Computed values

According to r²SCAN+rVV10, Mg₃In₂Se₆ (R-3m) has a volume per atom of 24.6 Å³/atom.
According to r²SCAN, a Ca₂LaFe₂GaO₈(100) slab (Pm) (remark: may be polar) has an E_surf of 1.27 J/m^2.
According to the Boltzmann equation for a metal (r²SCAN, scaled by Ziman's formula, with PBEsol's spin-orbit correction), Pt₇Cu (Fm-3m) has a Ziman resistivity ρe-ph at T = 77 K of 2.76 μΩ cm.
At the Boltzmann equation in r²SCAN, with Ga's mass set to 114.8 level, Mg₂GaAsN₄ (Pmn2₁) (temperature: 300, mass of: Ga, mass: 114.8) shows an off-diagonal share of the phonon thermal conductivity at 300 K from r2SCAN Boltzmann transport with one atomic species assigned a different mass of 0.40 %, a r2SCAN BTE 4ph share of heat-carrying phonon scattering at T = 300 K with mass substitution on one element of 2.0 %, a phonon MFP at 50% κL accumulation at 300 K from the r2SCAN BTE with the atomic mass of one element modified of 319.2 nm, a lattice thermal conductivity along the a axis at 300 K from the Boltzmann transport equation in r2SCAN with the atomic mass of one element changed of 54.38 W/mK, a phonon thermal conductivity along the b axis at T = 300 K from r²SCAN Boltzmann transport calculations with the mass of one atomic species modified of 38.06 W/mK and a phonon thermal conductivity in the c direction at 300 K from the BTE with r2SCAN force constants and one element assigned a different mass of 56.10 W/mK.
At the an optimally tuned hybrid with spin-orbit coupling level, chalcopyrite ZnGeP₂ (I-42d) shows a computed electronic band gap of 1.89 eV. In the lab, it shows a band gap of 2.0 eV (single crystal, absorption edge and electroreflectance).
At the PBE0 level, Ti₃SnO₈ (Cmmm) shows a formation enthalpy of -2.80 eV per atom.
At the r²SCAN level, NiAsO₃ (P-31m) shows a bulk modulus B of 103 GPa.
At the HSE level, Ag₂HgSnTe₂S₂ (C2) shows a computed electronic band gap of 0.83 eV.
At the r²SCAN level, the (210) surface of antiperovskite Sr3SnO (Pm-3m) shows an E_surf of 0.88 J/m^2.
According to r²SCAN, TiMnGa₂ (P4/mmm) (remark: the magnetic order is undecided) has a maximum local magnetic moment of 3.48 μ_B, a magnetic polarization J of 0.65 T, a modulus of the electron spin polarization P(EF) of 29 % and a lowest energy among non-FM spin configurations, referenced to FM of 2 meV per magnetic atom.
At the r²SCAN level, FeCoB (Fmmm) shows a formation enthalpy of -0.21 eV per atom.
According to r²SCAN, Zr₂AlGe (P2₁/m) has a computed electronic band gap of 0.00 eV.
According to strained cells' stresses (r²SCAN), KCuS (Pnma) has a longitudinal modulus used as AMSET input of 26 GPa.
According to r²SCAN, La₃Ni₂Ga₃ (C2/m) has a volume per atom of 22.3 Å³/atom.
According to r²SCAN, CrNiAs (P-62m) has a formation enthalpy of -0.34 eV per atom.
At the GGA-PBEsol level, a Ti₂NbSn(130) slab (Cmcm) shows an E_surf of 2.00 J/m^2.
According to r²SCAN, Cs₃AuGe₄ (Pmmn) has a shear modulus G of 9 GPa and a Young's modulus of 24 GPa.
According to r²SCAN, a Ba₇Bi₃O₂(110) slab (I4/mmm) has a work function Φ of 2.07 eV.
According to r²SCAN, for the best-conducting or the mean polarisation, Er2Mo2C3 (C2/m) (remark: above a zero of ε1 at 2.88 eV that is too damped to count) has a ħω_p of the lowest plasmon (most conductive polarisation or polarisation average) of 18.19 eV.
According to Boltzmann equation in the hybrid HSE06, Sn₃Se₄ (Pbam) (temperature: 300) (remark: k-mesh untested) has a direction-averaged lattice thermal conductivity κ_lat at 300 K from the HSE06 phonon BTE of 1.54 W/mK, a HSE06 lattice thermal conductivity along the least conductive direction at 300 K of 0.89 W/mK and a ratio of the largest to the smallest principal lattice thermal conductivity at 300 K calculated with the HSE06 hybrid functional of 2.68.
At the r²SCAN with independent particles and HSE06's gap, at 589 nm level, SrCa(O₂)₂ (C2) (gap: HSE06, wavelength: 589, thickness: 500) shows a real part of the refractive index at 589 nm (provided the direct gap exceeds the photon energy) of 1.746 and a birefringence at 589 nm (if below the direct band gap) of 0.188.
At the r²SCAN level, ZrTa₃C₄ (R-3m) shows a volume per atom of 11.6 Å³/atom.
At the r²SCANh, of the electrons alone, at long wavelengths level, MgZn2Se3 (Cc) shows a birefringence of 0.010 and a refractive index n of 2.307.
According to HSE, PbS (Pnma) has a computed smallest valence-to-conduction band separation at the same k-point of 1.75 eV. In experiments on PbS (rocksalt, Fm-3m), the smallest direct gap is 0.41 eV (300 K).
According to r²SCAN, Heusler Ni2MnSb (Fm-3m) has a shear modulus G of 29 GPa and a Young's modulus of 81 GPa.
At the r²SCAN+rVV10, averaged at 300 K level, pyroxene-type BiGaO₃ shows a mean hole effective mass mh* of 1.61 m₀.
At the r²SCAN+rVV10 level, CsBi₃Se₅ (Pnma) shows a volume per atom of 32.3 Å³/atom. Measurements on it find a volume of 32.86 Å³/atom (293 K, diffraction).
At the r²SCAN+rVV10 level, Pb6Te5 (C2/m) shows a volumetric mass density of 8.16 g/cm3, an energy above the convex hull of competing phases of 130 meV/atom, a crystal binding energy relative to isolated atoms of 3.15 eV per atom and a N(EF) of 0.13 per eV per atom.
At the r²SCAN's bands fitted to HSE06's (with spin-orbit coupling) level, Na₂PtC₂ (P-3m1) shows an energy gap Eg of the band structure used, at the HSE06+SOC level of 0.62 eV.
According to r²SCAN, K3In3Bi2 (Cmcm) has a bulk modulus B of 13 GPa.
At the r²SCAN level, Y₄Zr₃O₁₂ (P-1) shows an ion-clamped dielectric constant (r²SCAN) of 4.21.
At the r²SCAN level, a Li₂Ca₂Ta₃O₁₀(001) slab (I4/mmm) shows a work function Φ of 1.40 eV.